Simulation summary

Crystal; Space group; System; Method; Remark; Result; experiment
La2BiO5; C2; -; DFT-HSE06; -; "calculated maximum gap around the Fermi energy 2.135 eV; calculated HOMO-LUMO gap 2.135 eV"; -
GaIrFe₆; R-3m; neutral missing iridium atom (v_{Ir}), 32-atom simulation cell; DFT-PBEsol; -; "electronic density of states near the Fermi level (within about 0.4 eV) 0.850 states/eV per atom; spin polarisation near the Fermi level -20.03 %; cell spin magnetic moment 59.39 μ_B; highest spin moment of any atom 2.660 μ_B"; -
Cs₂BrClF₂; I4mm; neutral chlorine on the bromine site (Cl_{Br}), 30-atom simulation cell; AM05; -; "calculated maximum gap around the Fermi energy 2.727 eV; calculated HOMO-LUMO gap 2.727 eV"; -
AlGa₂N₃; Cc; manganese-for-aluminum substitution (Mn_{Al}), 1 of 6 replaced; DFT-HSE06; doubtful; calculated maximum gap around the Fermi energy 1.462 eV; AlGa2N3 (alloy, P63mc): band gap = 4.09 eV (film, photoluminescence peak)
Al₄Ag₃CuCo₂; Amm2; -; DFT-PBEsol; -; mean bond length at the Ag site for 12-fold coordination 2.731 Å; -
Sn₃SeTe₂ (11-20); P-3m1; 8.7 Å thick; DFT-HSE06; -; calculated VBM–CBM gap 1.07 eV; -
ZrNbTe4; P-3m1; neutral H interstitial, 24-atom cell, from the pure elements; DFT-r2SCAN; doubtful: it includes the strain energy of another functional's geometry; ΔE_f 0.17 eV; -
elpasolite-type FeLiK₂F₆; -; neutral missing lithium atom (v_{Li}), 40-atom simulation cell; TASK; -; "cell spin magnetic moment 19 μ_B; highest spin moment of any atom 4.361 μ_B"; -
NbK₂Cl₆; P-3m1; -; OFR2; doubtful: it includes the strain energy of another functional's geometry; formation energy -1.73 eV/atom; NbK2Cl6 (Fm-3m): formation enthalpy = -1594 kJ/mol
Zn₂MgS₃ (1 0 0); I-4m2; 5.8 Å thick; HSE06@PBE; -; calculated VBM–CBM gap 3.64 eV; -
TiGe₂O₆; C222; -; DFT-PBEsol; doubtful; "average nearest-neighbour interatomic distance 1.747 Å; mean bond length at the Ge site for 4-fold coordination 1.741 Å"; -
TlPd₂Se₃; P-3m1; aluminum-for-thallium substitution (Al_{Tl}), doped with 25% aluminum; DFT-r2SCAN; doubtful: two programs disagree under PBEsol; "a-axis length 7.483 Å; c-axis length 5.384 Å; average distance from the dopant site to its 6 nearest neighbors 2.746 Å; per-atom volume change ΔV/V_0 -8.163 %"; -
FeTaTi₂ (1 1 0); P4/mmm; 12.6 Å thick; DFT-PBEsol; -; specific surface energy 2.35 J m-2; -
Al₂Ni₃PdHf₂; P-4m2; -; HISS; -; electronic density of states near the Fermi level (within about 0.4 eV) 0.443 states/eV per atom; -
Zn₃Au₂Rh; P4/mmm; -; AM05; -; electronic density of states near the Fermi level (within about 0.4 eV) 0.271 states/eV per atom; -
Ti₂Si₃; P6₃/mmc; manganese-for-titanium substitution (Mn_{Ti}), 1 of 16 replaced; PET-OMat-S (machine-learned potential); -; energy of substitution 0.98 eV; -
MgCdO2; Pmmn; neutral O vacancy (next to 2 Cd and 4 Mg), 32-atom cell, from the pure elements; r2SCAN+D3(BJ); doubtful: it includes the strain energy of another functional's geometry; ΔE_f 4.90 eV; -
Sn₃Co₂RuSc₃; P-62m; bismuth-for-tin substitution (Bi_{Sn}), 1 of 9 replaced; DFT-PBEsol; -; "electronic density of states near the Fermi level (within about 0.4 eV) 0.754 states/eV per atom; spin polarisation near the Fermi level -9.95 %; cell spin magnetic moment 0.934 μ_B; highest spin moment of any atom 0.300 μ_B"; -
HfTe₃; P2₁/m; zirconium-for-hafnium substitution (Zr_{Hf}), 1 of 8 replaced; r2SCAN+D3(BJ); -; energy of substitution -0.42 eV; -
Au₂Pt₃; R-3m; -; DFT-PBEsol; -; volume 15.7 Å3/atom; -
AuPtCa₄ (1 0 1); P4/mmm; 8.1 Å thick; vdW-DF-C09; -; calculated VBM–CBM gap 0.00 eV; -
Cs2CdGeS2O2; C2; -; DFT-HSE06; -; "mean O NN distance 1.753 Å; mean S NN distance 2.226 Å"; -
Zr2Ga; P63/mmc; -; DFT-PBEsol; -; electronic density of states near the Fermi level (within about 0.2 eV) 0.921 states/eV per atom; -
Ru2Cl5I; Amm2; neutral Cl vacancy (site 1 of 3), 32-atom cell, from the pure elements; rVV10; -; ΔE_f 2.50 eV; -
Al₄CuCo₃ (1 1 0); P2/m; 4.6 Å thick; DFT-HSE06; -; calculated VBM–CBM gap 0.00 eV; -
beta-GaAgO₂ (0 1 0); -; 3.5 Å thick; DFT-PBEsol; -; electron affinity χ 4.83 eV; -
Ga₂Co₂Y (1 0 0); P4/nmm; 8.1 Å thick; DFT-PBEsol; -; WF 4.05 eV; -
ordered YGa₁.₅Al₁.₅; R-3m; neutral yttrium on the gallium site (Y_{Ga}), 32-atom simulation cell; DFT-HSE06; -; electronic density of states near the Fermi level (within about 0.4 eV) 0.310 states/eV per atom; -
Mg3Au2Ag2; R-3m; (0001) surface, 6.7 Å film; HISS; doubtful: it includes the strain energy of another functional's geometry; specific surface energy 0.92 J m-2; -
IrCoGe₂; P2₁; -; DFT (LDA); -; electronic density of states near the Fermi level (within about 0.4 eV) 0.546 states/eV per atom; -
MgZn6O7; Cm; -; DFT-HSE06; -; "a-axis length 14.06 Å; b-axis lattice constant 3.234 Å; c-axis length 7.909 Å"; -
Ag₂MgSiTe₄; I-42m; sodium-for-silver substitution (Na_{Ag}), 1 of 8 replaced; DFT-HSE06; -; "calculated maximum gap around the Fermi energy 1.441 eV; calculated HOMO-LUMO gap 1.441 eV"; -